Computed values

| Compound | Space group | Theory | ΔEf [eV/atom] | measured |
|---|---|---|---|---|
| NaYAt4 | P2/m, monoclinic | r²SCAN+rVV10 | -1.30 | - |
| SrLa5N6 | C2/m | DFT-r2SCAN | -1.34 | - |
| Li2InGaO4 | P2/m, monoclinic | DFT-r2SCAN | -2.02 | - |
| SmYbS3 | Cmcm, orthorhombic | DFT-r2SCAN | -2.23 | - |
| LaSbO4 | C2/c, monoclinic | DFT-r2SCAN | -2.54 | - |
| YNi2Si2 | P4/nmm, tetragonal | DFT-r2SCAN | -0.87 | - |
| YAgAuAl | F-43m | DFT-r2SCAN | -0.56 | - |
| TiP2O7 | P21/c, monoclinic | DFT-r2SCAN | -2.69 | - |
| Hf2ZrSi | Cmcm, orthorhombic | DFT-r2SCAN | -0.54 | - |
| CaPmCuSe3 | P21/m, monoclinic | r²SCAN+rVV10 | -1.71 | - |
| 4H-PbI2 | - | r²SCAN+rVV10 | -0.73 | PbI2 (P-3m1): formation enthalpy -175.5 kJ/mol (standard enthalpy quoted from a thermochemical table) |
| Li2CO3 | P63/mcm, hexagonal | DFT-r2SCAN | -1.98 | Li2CO3 (C2/c): formation enthalpy -1215.9 kJ/mol (298 K) |
| Pd2PtAg2 | R-3m, rhombohedral | DFT-r2SCAN | -0.03 | - |
| Cr2ZnN | R3m, rhombohedral | DFT-r2SCAN | -0.35 | - |
| Y2Ti4Al3N3 | C2/c, monoclinic | DFT-r2SCAN | -1.28 | - |
| Ba2Pd6InGe | C2/m | DFT-r2SCAN | -0.62 | - |